Computed values

- HgZn₂Se₂Te (space group P3m1): DFT-PBEsol mean atomic volume 26.3 Å^3/atom
- NaCl-type lanthanum monosulfide, P = 1 GPa: PET-OMAD-S (machine-learned potential) mean atomic volume 24.4 Å^3/atom [measured: LaS (Fm-3m) at ambient pressure: volume = 25.08 Å³/atom (diffraction)]
- KCuTe (space group P4/nmm): DFT-PBEsol mean atomic volume 26.3 Å^3/atom [measured: KCuTe (P63/mmc): volume = 28.57 Å³/atom (diffraction)]
- carobbiite (potassium fluoride): r2SCAN+rVV10 mean atomic volume 18.4 Å^3/atom [measured: volume = 19.11 Å³/atom (diffraction)]
- In₄PN₃ (space group P4̄3m): DFT-PBE mean atomic volume 18.3 Å^3/atom
- fluorite-type PtGa2 (space group Fm-3m): DFT-PBEsol mean atomic volume 17.3 Å^3/atom [measured: volume = 17.21 Å³/atom (diffraction)]
- beryllium (space group P6₃/mmc), [0001] axis strained uniaxially by -1.2%: DFT (r2SCAN) mean atomic volume 7.8 Å^3/atom [measured: unstrained Be (P63/mmc): volume = 8.11 Å³/atom (diffraction)]
- BaLi (space group Pm3̄m): PET-OMat-S (machine-learned potential) mean atomic volume 43.1 Å^3/atom
- zinc-blende beryllium sulfide (space group F4̄3m): DFT-PBE mean atomic volume 14.5 Å^3/atom
- Pd2Cd3 (space group P-3m1): rev-vdW-DF2 mean atomic volume 20.1 Å^3/atom
- B₂NP (space group P3m1), P = 4.5 GPa: revPBE mean atomic volume 8.8 Å^3/atom
- CdZnS2 (space group P-4m2): DFT-PBEsol mean atomic volume 21.9 Å^3/atom
- AlB2-type zirconium diboride (space group P6/mmm): DFT-PBEsol mean atomic volume 10.1 Å^3/atom [measured: volume = 10.18 Å³/atom (diffraction)]
- zinc-blende ZnTe, (111) plane strained biaxially by +1%: DFT-PBEsol mean atomic volume 28.3 Å^3/atom [measured: unstrained ZnTe (F-43m): volume = 28.08 Å³/atom (diffraction)]
- BeZnS₂ (space group P4̄m2), [100] axis strained uniaxially by +0.5%: DFT-PBEsol mean atomic volume 16.6 Å^3/atom
- half-Heusler ScNiSb (space group F4̄3m): DFT-PBEsol mean atomic volume 18.3 Å^3/atom